Computed values

* In3Ga3P2As4 (space group P1, #1), selenium-on-arsenic substitution (Se_As) (site 3 of 4), on 1 of 8 sublattice sites: HSE06 computed widest gap near the Fermi level 0.548 eV, computed gap between filled and empty levels 0.000 eV
* hexagonal lithium peroxide: DSH computed widest gap near the Fermi level 7.135 eV, computed gap between filled and empty levels 7.135 eV; vs experiment: optical gap = 3.0 eV (powder, 295 K, UV/Vis diffuse reflectance)
* wurtzite boron nitride: GW (G₀W₀@r²SCAN) computed widest gap near the Fermi level 6.631 eV, computed gap between filled and empty levels 6.631 eV; vs experiment: BN (hexagonal, P63/mmc): band gap = 6.0 eV (direct)
* KThCuS3 (space group Cmcm, #63), neutral copper antisite on the sulfur site (Cu_S) (5-fold site), periodic cell with 36 atoms: HSE06 computed widest gap near the Fermi level 1.591 eV, computed gap between filled and empty levels 0.799 eV, net spin moment of the cell 1 μB, largest spin moment on one atom 0.087 μB; vs experiment: undoped KThCuS3 (Cmcm): optical gap = 2.95 eV (at an unstated temperature, by optical spectroscopy)
* ordered In0.75Al0.25N (space group Pmm2, #25), neutral lithium interstitial (Li_i), periodic cell with 32 atoms: r²SCAN+D3(BJ) computed widest gap near the Fermi level 0.620 eV, computed gap between filled and empty levels 0.000 eV
* AuAgC4N4 (space group P2/c, #13): PBEsol+D3 computed widest gap near the Fermi level 2.688 eV, computed gap between filled and empty levels 2.688 eV
* ordered Ga0.2Al0.8P0.4As0.6 (space group R3m, #160), cadmium-on-gallium substitution (Cd_Ga), on 1 of 4 sublattice sites: DD-PBE0 (remark: doubtful: differences from other cells or methods may come from unequal k-meshes, smearings or other settings) computed widest gap near the Fermi level 1.126 eV, net spin moment of the cell 0.000 μB, largest spin moment on one atom 0.000 μB
* GeSiN2O (space group Pmm2, #25): HSE06 computed widest gap near the Fermi level 5.334 eV, computed gap between filled and empty levels 5.334 eV
* ordered GeSe0.25Te0.75 (space group Pm, #6), bromine-on-selenium substitution (Br_Se), on 1 of 4 sublattice sites: r2SCAN computed widest gap near the Fermi level 0.450 eV, computed gap between filled and empty levels 0.000 eV
* perovskite cadmium metastannate, bismuth-on-tin substitution (Bi_Sn), Bi doping level: 25%: HSE06 computed widest gap near the Fermi level 1.226 eV, computed gap between filled and empty levels 0.000 eV; vs experiment: undoped CdSnO3 (Pnma): optical gap = 3.0 eV (at an unstated temperature)
* TiSnS4 (space group P3m1, #156): SCAN computed widest gap near the Fermi level 0.658 eV, computed gap between filled and empty levels 0.658 eV
* NaSrLaBr6 (space group P3, #143): HSE06 computed widest gap near the Fermi level 5.100 eV, computed gap between filled and empty levels 5.100 eV
* chalcopyrite copper gallium sulfide, gold-on-gallium substitution (Au_Ga), Au doping level: 25%: r²SCAN+D3(BJ) computed widest gap near the Fermi level 0.989 eV, computed gap between filled and empty levels 0.000 eV; vs experiment: undoped CuGaS2 (chalcopyrite, I-42d): band gap = 2.5 eV
* Cu2ZnSnS4 (space group I-42m): sX-LDA computed widest gap near the Fermi level 1.349 eV, computed gap between filled and empty levels 1.349 eV
* SrSb2Se4 (space group Fdd2), Te substituting for Se (4-fold site), 1 in 16: PBEsol computed widest gap near the Fermi level 0.900 eV, computed gap between filled and empty levels 0.900 eV
* In5Ga2P7 (space group P1, #1): HSE06 computed widest gap near the Fermi level 1.649 eV, computed gap between filled and empty levels 1.649 eV
* Ba3SiO (space group Imma, #74), nitrogen-on-silicon substitution (N_Si), on 1 of 6 sublattice sites: HSE06 computed widest gap near the Fermi level 0.699 eV, computed gap between filled and empty levels 0.000 eV; vs experiment: undoped Ba3SiO (orthorhombic inverse perovskite, Pnma): band gap = 0.62 eV (ceramic, 300 K, diffuse reflectance)
* ordered InP0.375As0.625 (space group P3m1, #156): HSEsol computed widest gap near the Fermi level 0.560 eV, computed gap between filled and empty levels 0.560 eV
* SnCl2 (space group C2/m): HSE06 computed widest gap near the Fermi level 2.785 eV, computed gap between filled and empty levels 2.785 eV; vs experiment: SnCl2 (Pnma): band gap = 3.9 eV (300 K, diffuse reflectance)
* rhombohedral lanthanum aluminate (space group R-3c, #167), phosphorus-on-aluminum substitution (P_Al), P doping level: 25%: DD-RSH-CAM+SOC computed widest gap near the Fermi level 4.672 eV, computed gap between filled and empty levels 4.672 eV; vs experiment: undoped LaAlO3 (perovskite, R-3c): band gap = 5.6 eV
* ordered Hf0.8Ti0.2S0.2Se1.8, neutral hafnium vacancy defect (Vac_Hf) (site 1 of 4) in a sheet, periodic cell with 30 atoms: rSCAN (remark: doubtful: the moment doesn't fit the electron count, so bands are partly filled on this k-mesh) computed widest gap near the Fermi level 0.495 eV, computed gap between filled and empty levels 0.000 eV
* LaLuSc2O6 (space group Imm2, #44): HSE06 computed widest gap near the Fermi level 5.518 eV, computed gap between filled and empty levels 5.518 eV
* CaBi2HfO6 (space group R3, #146), germanium-on-bismuth substitution (Ge_Bi) (site 2 of 2), on 1 of 6 sublattice sites: HSE06 computed widest gap near the Fermi level 2.030 eV, computed gap between filled and empty levels 1.830 eV, net spin moment of the cell 1 μB, largest spin moment on one atom 0.367 μB
* PbSn4Se5 (space group C2/m, #12), neutral selenium vacancy defect (Vac_Se) (next to 1 Pb and 5 Sn), periodic cell with 30 atoms: HSE06 computed widest gap near the Fermi level 0.406 eV, computed gap between filled and empty levels 0.406 eV
* Ba3Rh2BiO9 (space group P-3m1): HSE06 (remark: doubtful: the moment doesn't fit the electron count, so bands are partly filled on this k-mesh) computed widest gap near the Fermi level 0.326 eV, computed gap between filled and empty levels 0.000 eV, largest spin moment on one atom 0.836 μB
* SrAl2Te4 (space group I422, #97), neutral aluminum vacancy defect (Vac_Al), periodic cell with 28 atoms: vdW-DF-C09 computed widest gap near the Fermi level 0.844 eV, computed gap between filled and empty levels 0.000 eV
* Mg3CdZn3O7 (space group Cm, #8): HSE06 computed widest gap near the Fermi level 2.872 eV, computed gap between filled and empty levels 2.872 eV
* rhombohedral barium bismuthate, yttrium-on-bismuth substitution (Y_Bi) (site 1 of 2), on 1 of 6 sublattice sites: r2SCAN computed widest gap near the Fermi level 0.714 eV, computed gap between filled and empty levels 0.714 eV
* cesium hexabromouranate(IV) (space group Fm-3m, #225), neutral cesium vacancy defect (Vac_Cs), periodic cell with 36 atoms: r2SCAN computed widest gap near the Fermi level 1.032 eV, computed gap between filled and empty levels 0.000 eV
* α-Si3N4 (space group P31c), Sn substituting for Si (site 2 of 2), 1 in 12: DD-RSH-CAM computed widest gap near the Fermi level 6.514 eV, computed gap between filled and empty levels 6.514 eV; vs experiment: undoped Si3N4 (P31c): optical gap = 5.6 eV (powder, diffuse reflectance edge)
* kusachiite (copper bismuth oxide), zinc-on-bismuth substitution (Zn_Bi), on 1 of 8 sublattice sites: r2SCAN (remark: not the ground state; doubtful) computed widest gap near the Fermi level 0.628 eV; vs experiment: undoped Bi2CuO4 (P4/ncc): optical gap = 1.76 eV (UV-vis absorption edge)
* ordered Mg0.25Cd0.75Te (space group I-42m, #121), neutral tellurium vacancy defect (Vac_Te), periodic cell with 32 atoms: MN15 computed widest gap near the Fermi level 2.503 eV, computed gap between filled and empty levels 2.503 eV